When trigonal NbTaZnSr3O9 [P3m1, #156] is calculated with DFT-PBEsol, the heat of formation is -2.9 eV/atom. We ran PET-OMAD-S (machine-learned potential) on rhombohedral AlZn8Pt6 [R-3, #148] and found that its heat of formation is -0.5 eV/atom. When orthorhombic SnPbCd2K4 [Amm2, #38] is calculated with DFT-PBEsol, the heat of formation is -0.2 eV/atom. When tetragonal SnCo8 [I4/mmm, #139] is calculated with MACE-MPA-0 (machine-learned potential), the heat of formation is 0.0 eV/atom. We ran DFT-HSE06 on trigonal Al3RhRu2 [P-3m1, #164] (remark: doubtful: it includes the strain energy of another functional's geometry) and found that its heat of formation is -1.1 eV/atom. When tetragonal Pd8Nb [I4/mmm, #139] is calculated with TM (remark: doubtful: it includes the strain energy of another functional's geometry), the heat of formation is -0.3 eV/atom. We ran vdW-DF2 on tetragonal Sn2ZnLu [P4/nmm, #129] (remark: doubtful: it includes the strain energy of another functional's geometry) and found that its heat of formation is -0.1 eV/atom. We ran DFT-r2SCAN on tetragonal Zr2Hf3CN4 [I4/mmm, #139] (remark: doubtful: it includes the strain energy of another functional's geometry) and found that its heat of formation is -1.8 eV/atom. When hexagonal Zn3Pd2Sc [P6/mmm, #191] is calculated with LAK, the heat of formation is -0.5 eV/atom. When monoclinic SnHg4Sr6Ge3 [C2, #5] is calculated with DFT-PBEsol, the heat of formation is -0.5 eV/atom. When trigonal In3Au2 [P-3m1, #164] is calculated with SevenNet-0 (machine-learned potential), the heat of formation is -0.2 eV/atom. We ran SevenNet-0 (machine-learned potential) on BiSb3O2S4 [Cm] and found that its heat of formation is -0.6 eV/atom. We ran DFT-PBEsol on orthorhombic silicon(IV) sulfide [Pna2_1, #33] and found that its heat of formation is -0.6 eV/atom. As measured, SiS2 (Ibam) has a formation enthalpy of -250 kJ/mol (298 K, thermochemical tables). When tetragonal Al2InAg3Se6 [I-4, #82] is calculated with DFT-PBEsol, the heat of formation is -0.5 eV/atom. We ran PET-OMAD-S (machine-learned potential) on monoclinic W2TiHfAs4 [Cm, #8] and found that its heat of formation is -0.5 eV/atom. We ran MACE-MPA-0 (machine-learned potential) on Pb3Se2S [Cmcm] and found that its heat of formation is -0.5 eV/atom.